Calculated properties

crystal & space group & method & result & expt. \\
\hline
orthorhombic MgPtAl & Pnma & r²SCAN & Al quadrupolar coupling constant C$_Q$ (absolute value) 4.42 MHz; position of the highest-frequency peak in the aluminum NQR spectrum 1.24 MHz & - \\
V2NiRh & P4/mmm & r²SCAN & Ni quadrupolar coupling constant C$_Q$ (absolute value) 0.181 MHz; position of the highest-frequency peak in the nickel NQR spectrum 0.091 MHz; electric field gradient V$_{zz}$ at Rh 1.97 ×10²¹ V/m²; electric field gradient asymmetry η at the rhodium nucleus 0.00 & - \\
hexagonal Mn$_4$ZnInC$_2$ & P-6m2 & r²SCAN & In quadrupolar coupling constant C$_Q$ (absolute value) 246 MHz; position of the highest-frequency peak in the indium NQR spectrum 41.0 MHz; electric field gradient V$_{zz}$ at C 0.48 ×10²¹ V/m²; electric field gradient asymmetry η at the carbon nucleus 0.00 & - \\
triclinic C$_{17}$H$_{12}$FNO & P-1 & r²SCAN+rVV10 & N quadrupolar coupling constant C$_Q$ (absolute value) 3.42 MHz; position of the highest-frequency peak in the nitrogen NQR spectrum 2.91 MHz; electric field gradient V$_{zz}$ at F 27.2 ×10²¹ V/m²; electric field gradient asymmetry η at the fluorine nucleus 0.15 & - \\
trigonal LaSc$_2$S$_3$ & P-3m1 & r²SCAN & Sc quadrupolar coupling constant C$_Q$ (absolute value) 0.277 MHz; position of the highest-frequency peak in the scandium NQR spectrum 0.059 MHz & - \\
tetragonal Sr$_2$Au$_4$Ga$_3$Al & P-4m2 & r²SCAN & Al quadrupolar coupling constant C$_Q$ (absolute value) 3.71 MHz; position of the highest-frequency peak in the aluminum NQR spectrum 1.11 MHz & - \\
tetragonal TaNb$_2$Al$_2$ & P4/mbm & r²SCAN & Nb quadrupolar coupling constant C$_Q$ (absolute value) 23.8 MHz; position of the highest-frequency peak in the niobium NQR spectrum 3.66 MHz; electric field gradient V$_{zz}$ at Al 1.00 ×10²¹ V/m²; electric field gradient asymmetry η at the aluminum nucleus 0.49; Al quadrupolar coupling constant C$_Q$ (absolute value) 3.54 MHz; position of the highest-frequency peak in the aluminum NQR spectrum 1.02 MHz & - \\
tetragonal CaCoAgP & P4/nmm & r²SCAN & Co quadrupolar coupling constant C$_Q$ (absolute value) 15.2 MHz; position of the highest-frequency peak in the cobalt NQR spectrum 3.26 MHz; electric field gradient V$_{zz}$ at Ag 12.0 ×10²¹ V/m²; electric field gradient asymmetry η at the silver nucleus 0.00; electric field gradient V$_{zz}$ at P 0.13 ×10²¹ V/m²; electric field gradient asymmetry η at the phosphorus nucleus 0.00 & - \\
BaBO2(OH) & P21/c & r²SCAN & H quadrupolar coupling constant C$_Q$ (absolute value) 0.159 MHz; position of the highest-frequency peak in the hydrogen NQR spectrum 0.124 MHz; electric field gradient V$_{zz}$ at B 2.55 ×10²¹ V/m²; electric field gradient asymmetry η at the boron nucleus 0.53; B quadrupolar coupling constant C$_Q$ (absolute value) 2.50 MHz; position of the highest-frequency peak in the boron NQR spectrum 1.31 MHz & - \\
orthorhombic LaGd$_2$Mg$_3$Ir$_2$Pt & Amm2 & r²SCAN & Gd quadrupolar coupling constant C$_Q$ (absolute value) 167 MHz; position of the highest-frequency peak in the gadolinium NQR spectrum 94.7 MHz & - \\
cubic NaClO$_3$ & P2$_1$3 & r²SCAN & Cl quadrupolar coupling constant C$_Q$ (absolute value) 58.5 MHz; position of the highest-frequency peak in the chlorine NQR spectrum 29.3 MHz; electric field gradient V$_{zz}$ at O 18.8 ×10²¹ V/m²; electric field gradient asymmetry η at the oxygen nucleus 0.04; O quadrupolar coupling constant C$_Q$ (absolute value) 11.7 MHz; position of the highest-frequency peak in the oxygen NQR spectrum 3.50 MHz & quadrupole coupling 61.7 MHz (for Cl, for ³⁵Cl, extrapolated to 0 K, by nuclear quadrupole resonance) \\
tetragonal LaCuOSe & P4/nmm & r²SCAN & Cu quadrupolar coupling constant C$_Q$ (absolute value) 0.883 MHz; position of the highest-frequency peak in the copper NQR spectrum 0.442 MHz; electric field gradient V$_{zz}$ at O 0.67 ×10²¹ V/m²; electric field gradient asymmetry η at the oxygen nucleus 0.00; O quadrupolar coupling constant C$_Q$ (absolute value) 0.412 MHz; position of the highest-frequency peak in the oxygen NQR spectrum 0.124 MHz & - \\
tetragonal K$_2$CrH$_5$ & P4/mmm & r²SCAN & Cr quadrupolar coupling constant C$_Q$ (absolute value) 32.3 MHz; position of the highest-frequency peak in the chromium NQR spectrum 16.2 MHz & - \\
stannite-type Cu$_2$ZnSiTe$_4$ & - & r²SCAN+rVV10 & Zn quadrupolar coupling constant C$_Q$ (absolute value) 3.90 MHz; position of the highest-frequency peak in the zinc NQR spectrum 1.17 MHz; electric field gradient V$_{zz}$ at Si 0.132 ×10²¹ V/m²; electric field gradient asymmetry η at the silicon nucleus 0.00; electric field gradient V$_{zz}$ at Te 40.3 ×10²¹ V/m²; electric field gradient asymmetry η at the tellurium nucleus 0.45 & - \\
monoclinic VNi$_2$PdPt & P2$_1$/m & r²SCAN & Pd quadrupolar coupling constant C$_Q$ (absolute value) 107 MHz; position of the highest-frequency peak in the palladium NQR spectrum 32.0 MHz & - \\
tetragonal MgPd$_4$Ag$_4$ & I4/mmm & r²SCAN & Pd quadrupolar coupling constant C$_Q$ (absolute value) 47.9 MHz; position of the highest-frequency peak in the palladium NQR spectrum 14.1 MHz; electric field gradient V$_{zz}$ at Ag -3.98 ×10²¹ V/m²; electric field gradient asymmetry η at the silver nucleus 0.77 & - \\